Crystal	Symmetry	System	measured	Functional	Remark	Result
Cl–Si(O)–NH–Si–SH dimers under +1.2% strain	-	-	-	PBE	-	strain and crowding energy E_strain+crowding 0.79 eV per dimer; ionization energy 5.22 eV
IrB3S3	Cmc21, No. 36	-	-	r²SCAN	-	E_compound − E_competing phases 64 meV per atom
Pa3As	Pm-3m	(100) surface	-	PBE	-	E_surf 1.46 J/m²
HfTe3O8	Ia-3, No. 206	-	-	HSE06	-	theoretical energy gap 5.23 eV
Li2SnCl6	P-31m	-	-	TASK	-	theoretical offset of the lowest direct gap above the band gap from the TASK meta-GGA 0.06 eV
(010) Ba5Pd4As4 surface	Immm, No. 71	-	-	r²SCAN	-	E_surf 0.31 J/m²
O-bridged dimer HS-Si-O-Si-H	-	-	-	PBE	-	strain and crowding energy E_strain+crowding 0.12 eV per dimer; ionization energy 4.91 eV
SrPb2O2Cl2	C2/m, No. 12	-	-	HSE06+D3	-	theoretical energy gap 3.32 eV
C-face 3C-SiC(111) terminated with 2/3 ML CN and 1/3 ML P under −2.3% strain	-	-	-	PBEsol	counted from the hydrogen-terminated face	additional surface stress -4.92 N/m
La3C2O2	I4/mmm, No. 139	-	-	r2SCAN+rVV10	-	formation enthalpy -1.93 eV per atom
LiMgTa4O12	I41md	-	-	r²SCAN	-	magnetic moment per atom 0.00 μ_B/atom
SrPd	Pm-3m	(211) surface	-	PBE	-	vacuum work function 2.69 eV
Na3MgSbTe	P4/nmm, No. 129	-	-	r2SCAN+rVV10	-	crystal density 3.19 g cm⁻³; E_compound − E_competing phases 17 meV per atom; E_coh 2.61 eV per atom
KBaSrIr	P3m1	-	-	r²SCAN	-	magnetic moment per atom 0.00 μ_B/atom
high-temperature hexagonal BaAl2O4	-	-	BaAl2O4 (P63): formation enthalpy -2324 kJ/mol, or -3.441 eV/atom (298 K, Kubaschewski's thermochemical tables)	r²SCAN	-	formation enthalpy -3.32 eV per atom
(101) Ca3Au4 surface	Immm, No. 71	-	-	PBE	-	E_surf 0.59 J/m²
Ir3Si	I4/mcm, No. 140	face: (0 0 1), rich: Ir	-	r²SCAN	-	(001) surface energy for the lowest-energy termination under the most Ir-rich conditions 2.59 J/m²
ZnTe, doped with 10^17 cm⁻³ P, grown at 700 °C with anion share 0.4	-	-	-	VASP (PBEsol)	an upper limit	log10 of the compensating charge concentration in cm⁻³ 12
La4C2Cl5	Immm, No. 71	-	-	r2SCAN+rVV10	-	magnetic moment per atom 0.00 μ_B/atom
(010) AuIn surface	Cmcm, No. 63	-	-	r2SCAN+rVV10	-	vacuum work function 4.13 eV
CuAu-I-type MnNi	-	-	volume 11.89 Å³/atom (diffraction)	PBE	-	volume 11.7 Å3/atom
KCdP	P63/mmc, No. 194	-	-	r²SCAN	-	magnetic moment per atom 0.00 μ_B/atom
Y2ScRu2	I4/mmm, No. 139	-	-	r²SCAN	-	crystal density 6.62 g cm⁻³; E_compound − E_competing phases 27 meV per atom; E_coh 5.36 eV per atom; density of states at the Fermi level 0.51 per eV per atom
SiO2: α-quartz with 1 Al and 1 H added, and 2 O and 1 Si removed, in charge state +2, structure 1b3ebe	-	-	-	our DFT code (PBEsol)	-	energy difference ΔE with respect to the starting configuration -1.97 eV
Cs3GaI4	R3m	no spin	-	r2SCAN+rVV10	-	volume 45.3 Å3/atom
DyNi2Ge2	I4/mmm	(103) surface	-	RPBE	-	E_ads(N) from RPBE 0.12 eV
BaCuSi	P63/mmc	-	-	PBE	-	magnetic moment per atom 0.00 μ_B/atom
NaScMo2O8	C2/c, No. 15	-	-	r²SCAN	-	formation enthalpy -2.54 eV per atom
InAs on AlIn3As4 at +0.25% strain, cation first	-	-	-	VASP (PBE)	positive if it keeps its carrier in the second material	VBO -0.213 eV; conduction-band offset ΔEc -0.324 eV
MgHf2	P-3m1, No. 164	-	-	r2SCAN+rVV10	-	volume 22.3 Å3/atom
La2Ir5B4	Fmmm, No. 69	-	-	r²SCAN	-	volume 14.5 Å3/atom
BaBe4Si3	P4/mmm, No. 123	-	-	r²SCAN	-	formation enthalpy 0.06 eV per atom